DFT results

According to HSE06, KNaAg2Se2 (space group P-3m1, No. 164) has a calculated band gap of 0.91 eV.
At the HSE06 level, Ba2MgB2O6 (space group C2/m, No. 12) (fixed Sr2MgB2O6 cell) shows a calculated band gap of 7.01 eV.
According to mBEEF, Zr2Hf3Ir (space group R-3m) has a calculated band gap of 0.00 eV.
At the HSE06 level, L12 TiPt3 (space group Pm-3m) (+2% uniaxial strain along [111], other dimensions held) shows a calculated band gap of 0.00 eV.
At the HSE06 level, Cd5ZnSSe5 (space group R3, No. 146) (biaxially strained by +0.5% in the (0001) plane) shows a calculated band gap of 1.76 eV.
At the PBEsol level, K5ClI4 (space group Immm, No. 71) shows a calculated band gap of 3.82 eV.
At the r²SCAN level, Cs2KRbCa4Sb4 (space group I4mm) (-1.5% uniaxial strain along [100]) shows a calculated band gap of 1.92 eV.
At the r2SCAN0 level, AlSiTe3 (space group C2/m, No. 12) (biaxially strained by +0.5% in the (001) plane) shows a calculated band gap of 2.55 eV.
At the DD-r2SCANH level, PbZn3Se2Te2 (space group Pm, No. 6) shows a calculated band gap of 1.96 eV.
At the r²SCAN level, BaCO3 (space group R3m, No. 160) (biaxially strained by -0.5% in the (0001) plane) shows a calculated band gap of 5.17 eV.
According to r2SCAN+SOC, Mo5Pt (space group Cmmm, No. 65) has a calculated band gap of 0.00 eV.
According to HSE06, BaCaPH (space group P63mc) has a calculated band gap of 2.44 eV.
At the evGW0@PBEsol level, LiAuS (space group Cmcm, No. 63) shows a calculated band gap of 2.36 eV.
According to TM, Mg2ZnN2 (space group I4/mmm, No. 139) has a calculated band gap of 0.27 eV.
At the rVV10 level, Al2S2IBr (space group Cm, No. 8) (shear strain of +3.6% between the [010] and [100] directions) shows a calculated band gap of 1.71 eV.
According to N12-SX, BaMnSO (space group P21/m) (+2% biaxial strain in the (010) plane) has a calculated band gap of 2.78 eV.
At the HSE06 level, YAgSeS (space group P3m1) shows a calculated band gap of 2.68 eV.
According to mBJ, O3-NaCoO2 (space group R-3m) has a calculated band gap of 4.00 eV.
At the HSEsol level, Ga2AlBSb4 (space group P-42m, No. 111) shows a calculated band gap of 0.52 eV.
According to HSE06, Ca3AuSn2 (space group P4/mmm) has a calculated band gap of 0.00 eV.
According to r2SCAN+D3(BJ)-ATM, Zr2TiS3H3Cl3 (space group Cm) has a calculated band gap of 1.75 eV.
At the r2SCAN+rVV10 level, Zn2SiGeSe6 (space group R3, No. 146) (-0.75% axial strain in the [0001] direction) shows a calculated band gap of 0.57 eV.
At the HSE06 level, delafossite AgAlO2 (space group R-3m, No. 166) shows a calculated band gap of 2.77 eV. Experimentally, it has an optical gap of 3.6 eV (powder, diffuse reflectance).
At the PBEsol level, SnGe9 (space group Cm, No. 8) shows a calculated band gap of 0.00 eV. In the lab, Ge0.9Sn0.1 (alloy, Fd-3m) shows a smallest direct gap of 0.53 eV (film, 59 nm, 82 K, photovoltage spectroscopy).